Simulation summary

Task: estimate the r²SCAN+U result for the (121) facet of perovskite dysprosium cobaltate (no spin) (remark: 4f levels left out).
Answer: ionization energy 6.24 eV

Q: What does DFT-r2SCAN give for the (101̄1) facet of Au₅Li₃S₄ in R3̄m, No. 166?
A: The ionization energy is 5.02 eV.

Task: estimate the DFT-r2SCAN result for the (112) facet of AgBa₂F₈ in Immm, No. 71.
Answer: ionization energy 7.60 eV

Task: estimate the DFT-r2SCAN result for the (110) facet of γ-lithium beryllium silicate.
Answer: ionization energy 6.72 eV

Task: estimate the DFT-r2SCAN result for the (001) facet of Pb₂GeTa₄O₁₃ in P2₁, No. 4.
Answer: ionization energy 6.47 eV

Q: What does DFT-r2SCAN give for the (100) facet of Ga₃Mg₃N₅ in P2₁/c, No. 14?
A: The ionization energy is 3.77 eV.

Task: estimate the DFT-r2SCAN result for the (001) facet of Nb₂Bi₃YSrO₁₁Te in P2₁, No. 4.
Answer: ionization energy 6.07 eV

Task: estimate the r²SCAN+rVV10 result for the (010) facet of HfEr₂S₅ in Pbam, No. 55 (remark: 4f levels left out).
Answer: ionization energy 6.23 eV

Task: estimate the DFT-r2SCAN result for the (001) facet of PbSr₂ in Pnma, No. 62.
Answer: ionization energy 2.58 eV

Task: estimate the r²SCAN+U result for the (100) facet of TaPt₂FeO₈ in Immm, No. 71.
Answer: ionization energy 6.52 eV

Q: What does DFT-r2SCAN give for the (001) facet of stannite-type SnHgCu₂Te₄?
A: The ionization energy is 4.80 eV.

Task: estimate the DFT-r2SCAN result for the (100) facet of Hf₂BO₈P in I4̄m2, No. 119.
Answer: ionization energy 7.06 eV

Task: estimate the DFT-r2SCAN result for the (0001) facet of Hf₄In₂Na₃N₈F in P3̄m1, No. 164.
Answer: ionization energy 1.29 eV

Task: estimate the DFT-r2SCAN result for the (001) surface of Ca3SiO in Pnma.
Answer: ionization energy 1.92 eV

Task: estimate the DFT-r2SCAN result for the (130) surface of SrSnO3 in Cmcm.
Answer: ionization energy 4.65 eV
Measurements on SrSnO3 (Pnma) find an ionisation energy of 8.024 eV (film, 11 nm, in situ UPS).

Q: What does r²SCAN+rVV10 give for the (0001) facet of CdI in R3̄m, No. 166?
A: The ionization energy is 5.99 eV.

Task: estimate the DFT-r2SCAN result for the (100) facet of WNdN₃ in Pna2₁, No. 33 (remark: 4f levels left out).
Answer: ionization energy 5.28 eV

Q: What does DFT-r2SCAN give for the (101̄0) facet of TiO₂ (titanium(IV) oxide) in P321, No. 150?
A: The ionization energy is 7.81 eV.
Experiment gives TiO2 (anatase, I41/amd) an ionisation energy of 7.3 eV (valence band maximum relative to vacuum).

Q: What does r²SCAN+rVV10 give for the (100) surface of cubic GeTe in Fm-3m?
A: The ionization energy is 4.40 eV.

Task: estimate the r²SCAN+rVV10 result for the (11̄2) facet of CrAlFeCoTb₄O₁₂ in P1̄, No. 2 (remark: 4f levels left out).
Answer: ionization energy 5.40 eV

Task: estimate the r²SCAN+rVV10 result for the (102) surface of Sr2PH in P21/c.
Answer: ionization energy 3.29 eV

Q: What does r²SCAN+rVV10 give for the (0001) facet of AlGeTe in R3̄m, No. 166?
A: The ionization energy is 5.02 eV.

Q: What does r²SCAN+U give for the (10-1) surface of CaNb2O6 in C2/m?
A: The ionization energy is 7.03 eV.

Q: What does DFT-r2SCAN give for the (100) facet of NbPO₂N₂ in I4₁md, No. 109?
A: The ionization energy is 6.59 eV.